First-principles data

We ran r2SCAN+D3(BJ)-ATM on ordered Mg0.5Cd0.5Te0.25Se0.75 in Fmm2, orthorhombic (remark: doubtful: it includes the strain energy of another functional's geometry) and found that its energy relative to the C2 ordering is 0.817 meV atom⁻¹.
We ran r²SCAN on MoOs3 in Pmmn (-0.75% biaxial strain in the (100) plane) and found that its computed Eg is 0.0 eV.
When ordered Ba0.75Ca0.25S in P4/mmm, tetragonal (using the Ba3CaSe4 cell parameters) is calculated with r²SCAN, the bulk elastic modulus is 28 GPa.
We ran GGA-PBEsol on LiNbPt2 in P4/mmm (+1% biaxial strain in the (001) plane) and found that its computed Eg is 0.0 eV.
When Cd2TaN3 in C2/m (+1.6% uniaxial strain along [100]) is calculated with M05, the computed direct band gap is 2.973 eV.
When chalcopyrite CdGeAs2 ((110) in-plane biaxial strain of +0.75%) is calculated with r²SCAN, the volume per atom is 26 Å3/atom.
When GeHf5N8 in F-43m, cubic is calculated with GGA-PBEsol (remark: doubtful), the direction-averaged hole mass mh (harmonic mean) is 0.642 m_0.
We ran optPBE-vdW on NbPtSTe3 in P3m1 and found that its enthalpy of formation is -0.5 eV atom⁻¹.
We ran r2SCAN+rVV10 on WNi4 in I4/m and found that its enthalpy of formation is -0.1 eV atom⁻¹.
We ran RPA@r2SCAN on ScHf2N in R3m, rhombohedral and found that its enthalpy of formation is -0.9 eV atom⁻¹.
When CS2 in Pbcn, orthorhombic is calculated with r2SCAN+D3(BJ) (remark: doubtful), the electron effective mass is 1.38 m_0.
When Co7Ni2 in Immm, orthorhombic ((100) in-plane biaxial strain of -1%) is calculated with GGA-PBEsol, the volume per atom is 10 Å3/atom.
When AlAu5 in P4/mmm, tetragonal is calculated with BEEF-vdW, the DOS within ~0.2 eV of EF is 0.271 states/eV per atom.
We ran HSE06 on LaLuSb2 in P4/mmm and found that its DOS within ~0.2 eV of EF is 0.074 states/eV per atom.
Measurements on PbO2 (P42/mnm) find a volume of 13.87 Å³/atom (diffraction). When PbO2 in I41/amd is calculated with optPBE-vdW, the volume per atom is 17 Å3/atom.
When Sn4AtI7 in Cm, monoclinic (using the Pb4AtI7 cell parameters) is calculated with r2SCAN+rVV10, the electron effective mass is 0.33 m_0.
When BaCoNi3O8 in R-3m is calculated with CHGNet 0.3.0 (machine-learned potential) (remark: without LO-TO splitting), the top zone-centre optical mode is 567 1/cm.
When CaLa3Rh2Si2 in P1 is calculated with r²SCAN, the DOS within ~0.4 eV of EF is 0.652 states/eV per atom.
We ran HSE06 on AlGa2As2Sb in P3m1, trigonal and found that its volume per atom is 25 Å3/atom.
When ordered Mg0.25Zn0.75O in Pm, monoclinic is calculated with GGA-PBEsol, the volume per atom is 12 Å3/atom.
We ran GGA-PBEsol on CoYF5 in C2/c, monoclinic and found that its magnetic moment per atom is 0.4 Bohr magnetons per atom.
When SnSb2Te4 in R-3m, rhombohedral is calculated with evGW0@r2SCAN, the computed Eg is 0.4 eV.
We ran r²SCAN on NbK3O4 in I-42m, tetragonal and found that its volume per atom is 22 Å3/atom.
Measurements on ZrTe5 (Cmcm) find a Young's modulus of 110 GPa (orthorhombic, single crystal, 298 K, approximate value, flexural, vibrating reed). When ZrTe5 in Cmcm, orthorhombic is calculated with rVV10, the arithmetic mean of the Voigt and Reuss shear moduli is 8.38 GPa, the E_Hill is 22.58 GPa and the isotropic Poisson ratio (VRH) is 0.348.
We ran rev-vdW-DF2 on ZrTe2 in R-3m, rhombohedral and found that its DOS within ~0.2 eV of EF is 0.324 states/eV per atom, its ⟨vF⟩ is 5.029 10⁵ m/s, its arithmetic mean of the Voigt and Reuss shear moduli is 11.97 GPa, its E_Hill is 30.95 GPa, its C11 is 64.78 GPa and its C12 is 14.12 GPa.
When Lu2Ba2O5 in Ima2, orthorhombic ((100) in-plane biaxial strain of +1.5%) is calculated with TPSSh, the computed Eg is 3.5 eV.
We ran AM05 on Sn3Si4Ge7 in R3m, rhombohedral (R3m chemical order, 29% hetero-pairs) and found that its volume per atom is 25 Å3/atom.
When Ti3SiGe in Cmcm, orthorhombic is calculated with HSE06, the bulk elastic modulus is 137 GPa.
When ZnIr2Mn in R-3m, rhombohedral is calculated with PBEsol+DMFT, the max. long-lived d moment (PM state) is 3.284 μ_B and the maximum equal-time d-shell moment is 3.508 μ_B.
We ran GGA-PBEsol on CoZn2Nb in P4/mmm, tetragonal and found that its mass density is 8.614 g/cm^3, its average nearest-neighbor distance is 2.550 Å, its unit-cell parameter a is 3.607 Å, its c-axis lattice parameter is 4.188 Å and its mean bond length between the Zn site and its 12 nearest neighbours is 2.692 Å.
When PdNa2Cl6 in R-3, rhombohedral is calculated with PET-MAD-S 1.6+D3(BJ) (machine-learned potential), the C44 is 10.41 GPa and the isotropic Poisson ratio (VRH) is 0.270.
We ran LDA on ordered Mg0.4Zn0.6S0.2Te0.8 in R3m, rhombohedral and found that its direction-averaged hole mass mh (harmonic mean) is 0.271 m_0.